DFT results

DFT-PBEsol gives the (11-20) surface of Ru7Co (P-6m2) (4.0 Å film) an E_surf of 3.50 J/m2.

rev-vdW-DF2 gives Nb8Ta3 (C2/m) (remark: doubtful: it includes the strain energy of another functional's geometry) an E_f of 0.00 eV atom⁻¹.

DFT-PBEsol gives S substituting for Cl in FrCdCl3 (P63/mmc) (1 in 18) a calculated widest gap in the density of states around E_F of 2.806 eV and a calculated E_LUMO − E_HOMO of 0.217 eV.

hybrid DFT (HSE06) gives a substitutional Cd impurity at the Mg site (12-fold site) in CuScMg2 (C2/m) (site fraction 1/16) a substitution energy of -0.40 eV.

Experiment gives bulk PtEuGe (P213) a band gap of 0 eV (metallic, no gap). DFT (r2SCAN) predicts that the (001) facet of PtEuGe (P2_13) (thickness t = 6.5 Å) has a calculated electronic band gap of 0.00 eV.

TASK gives a 2D sheet of SnTeS4 (Pmn2_1) (1-layer-thick film) a hole effective mass (harmonic mean over directions) of 0.563 m0.

LC-ωPBE predicts that Ni substituting for Zn in chalcopyrite ZnGeAs2 (I-42d) (6.25% Ni) has a largest atomic spin magnetic moment of 1.267 μB.

DFT (r2SCAN) gives a substitutional Au impurity at the Cd site (site 4 of 4) in ZnCd4S4Te (R3m) (site fraction 1/16) a substitution energy of 2.36 eV.

OFR2 gives a neutral Si vacancy (site 4 of 5) in Si5C7 (Pm) (24-atom cell, Si-rich) (remark: doubtful: it includes the strain energy of another functional's geometry) a formation energy of 2.89 eV.

DFT (r2SCAN) gives the (001) facet of HfY2N3 (I4/mmm) (thickness t = 14.1 Å) an E_vac − E_F of 2.21 eV.

DFT-PBEsol gives Sn2Pb8Se6Te3S (Pm) an E_mix (ref. Pb4SnSe3Te2 and Pb4SnSe3S2, both R3m) of 6.612 meV atom⁻¹.

DFT (r2SCAN) predicts that the (010) facet of Pb2FeLiO6 (C2/c) (thickness t = 7.9 Å) (remark: not the ground state) has an average nearest-neighbour interatomic distance of 1.908 Å, a film thickness measured between the outermost atomic centers of 6.139 Å and a minimum distance between any two atoms of 1.756 Å.